First-principles data

With PBE, we obtain for orthorhombic titanium monosilicide (#65) ((001)-plane biaxial strain: +3%) (remark: without LO-TO splitting) a highest Γ-point phonon frequency of 344 cm^-1.
With RPBE, we obtain for zinc-blende AlP (F-43m) (+2.25% biaxial strain in the (001) plane) (remark: without LO-TO splitting) a highest Γ-point phonon frequency of 409 cm^-1. When unstrained AlP (sphalerite, F-43m) is measured, the zone-centre TO phonon is 439 cm⁻¹ (298 K).
Calculations on Li2SrGa2 (I4/mmm) with PBEsol (remark: without LO-TO splitting) yield a highest Γ-point phonon frequency of 353 cm^-1.
With PBEsol, we obtain for tetragonal yttrium oxychloride (#129) (remark: without LO-TO splitting) a highest Γ-point phonon frequency of 521 cm^-1.
With Tersoff (force field), we obtain for hexagonal-diamond Ge (P63/mmc) (-2% biaxial strain in the (0001) plane) (remark: without LO-TO splitting) a highest Γ-point phonon frequency of 348 cm^-1. In experiments on unstrained Ge (4-layer polytype, P63/mmc), the highest zone-centre phonon is 299 cm⁻¹ (powder, Raman).
With PET-OMat-S (machine-learned potential), we obtain for tetragonal intermetallic Pt12ZnAl3 (#123) (remark: without LO-TO splitting) a highest Γ-point phonon frequency of 251 cm^-1.
Calculations on YRu2Si2 (I4/mmm) with r2SCAN (remark: without LO-TO splitting) yield a highest Γ-point phonon frequency of 402 cm^-1.
Calculations on rhombohedral ordered In0.5Al0.5P0.5Sb0.5 (#160) ((0001)-plane biaxial strain: +2%) with SevenNet-l3i5 (machine-learned potential) (remark: without LO-TO splitting) yield a highest Γ-point phonon frequency of 410 cm^-1.